* tetragonal ScBiAl2O6 (P4/mmm): GGA-PBEsol calculated smallest direct gap 2.661 eV
* trigonal Ga4Al2N5P (P3m1), (0001) biaxial strain, ε = -1.2%: PET-OMAD-S (machine-learned potential) strain-induced change in total energy 3.544 meV per atom, average in-plane stress (tensile positive) -3.905 GPa
* MnIrGa2 (P4/mmm), +0.5% uniaxial strain along [100]: GGA-PBEsol electronic density of states near the Fermi level (within about 0.2 eV) 0.390 states/eV per atom, mean Fermi velocity ⟨vF⟩ 5.570 10⁵ m/s, spin polarization near the Fermi level -12.29 %, maximum local spin moment 2.396 μB, strain-induced change in total energy 0.217 meV per atom, applied uniaxial stress (σ > 0 for tension) 0.983 GPa
* fluorite-type strontium fluoride, (110) biaxial strain, ε = -0.5%: GGA-PBEsol (remark: without LO-TO splitting) highest Γ-point phonon frequency 288 cm^-1 [lab value: unstrained SrF2 (fluorite, Fm-3m): highest zone-centre phonon = 383 cm⁻¹ (300 K)]
* Al5InTe3Se3, two-dimensional crystal: revPBE (remark: doubtful) ionization energy 5.2 eV
* famatinite Cu3SbS4 (I-42m), +3% biaxial strain in the (100) plane: r²SCAN unit-cell parameter c 11.06 angstrom, D_calc 4.629 g/cc, mean nearest-neighbour (NN) spacing 2.323 angstrom, shortest bond length from S to its first coordination sphere 2.303 angstrom, longest S bond length in the first coordination shell 2.454 angstrom, ε⊥ (normal to the (100) plane) -3.821 % [lab value: unstrained Cu3SbS4 (famatinite, I-42m): a = 5.38, c = 10.76 Å, density = 4.687 g/cm³ (298 K, mineral, pycnometric)]
* rhombohedral ZnCdGeSiO6 (R3): r²SCAN cell volume per atom 10 Å³ per atom
* CSi5N8 (I-4): GGA-PBEsol cell volume per atom 9 Å³ per atom
* MnCo2Pd5 (Pm): r²SCAN electronic density of states near the Fermi level (within about 0.2 eV) 0.656 states/eV per atom, spin polarization near the Fermi level -59.58 %, maximum local spin moment 3.958 μB
* orthorhombic PbSnO3 (lead metastannate) (Cmcm): MACE-MPA-0+D3(BJ) (machine-learned potential) cell volume per atom 14 Å³ per atom [lab value: PbSnO3 (Fd-3m): volume = 15.39 Å³/atom (diffraction)]
* rutile tin dioxide (P4_2/mnm), (001) biaxial strain, ε = -0.8%: HSE06@PBE calculated band-gap energy 2.9 eV [lab value: unstrained SnO2 (P42/mnm): band gap = 3.6 eV (300 K, optical)]
* orthorhombic VWO5 (Amm2): GGA-PBE (remark: doubtful: it includes the strain energy of another functional's geometry) heat of formation -2.2 eV atom⁻¹
* In2Ga2SSe3, two-dimensional crystal, +4.8% in-plane biaxial strain: GGA-PBE (remark: doubtful) electron affinity 5.1 eV
* trigonal Li3Ag3I5Br (P3m1): SevenNet-l3i5 (machine-learned potential) lowest q = 0 optical phonon frequency ν_opt (minus sign if imaginary) -25.85 cm^-1
* trigonal ordered Ge0.5Si4.5C (P3m1), (0001) biaxial strain, ε = +2.25%: GGA-PBE lattice parameter a 3.731 angstrom, unit-cell parameter c 18.17 angstrom, D_calc 2.649 g/cc, mean nearest-neighbour (NN) spacing 2.184 angstrom, shortest bond length from Ge to its first coordination sphere 2.353 angstrom, longest Ge bond length in the first coordination shell 2.414 angstrom
* Ti3VO8 (P63mc): CHGNet 0.3.0 (machine-learned potential) energy relative to the Cmmm phase (form 1) 69.18 meV per atom
* tetragonal NbP (niobium phosphide) (I4_1md): PET-OMat-S (machine-learned potential) (remark: without LO-TO splitting) highest Γ-point phonon frequency 365 cm^-1 [lab value: highest zone-centre phonon = 391 cm⁻¹ (single crystal, Raman at room temperature)]
* cubic SnS2 (tin disulfide) (Fd-3m): PET-OMat-S (machine-learned potential) cell volume per atom 24 Å³ per atom
* trigonal Cd2ZnSTe2 (P3m1): GGA-PBE calculated band-gap energy 0.0 eV
* cubic NbNiSi (F-43m), pressure: 4.5 GPa: DFT-LDA electronic density of states near the Fermi level (within about 0.2 eV) 0.875 states/eV per atom, mean Fermi velocity ⟨vF⟩ 3.307 10⁵ m/s
* cubic Li3La (Pm-3m): r²SCAN D_calc 2.397 g/cc, mean nearest-neighbour (NN) spacing 3.395 angstrom, lattice parameter a 4.801 angstrom, minimum pair distance r_min around La sites 3.395 angstrom
* rhombohedral BiAl3O6 (R3): GGA-PBE D_calc 6.221 g/cc, mean nearest-neighbour (NN) spacing 1.938 angstrom, lattice parameter a 5.132 angstrom, unit-cell parameter c 13.55 angstrom, average nearest-neighbor distance at the 6-coordinate Bi site 2.394 angstrom
* ordered Hf0.5Zr0.5Se2, two-dimensional crystal, +1% in-plane biaxial strain: HSE06@PBE calculated smallest direct gap 1.385 eV
* NdLaBr4, two-dimensional crystal, +1.5% in-plane biaxial strain: RPBE magnetic moment 0.7 μ_B/atom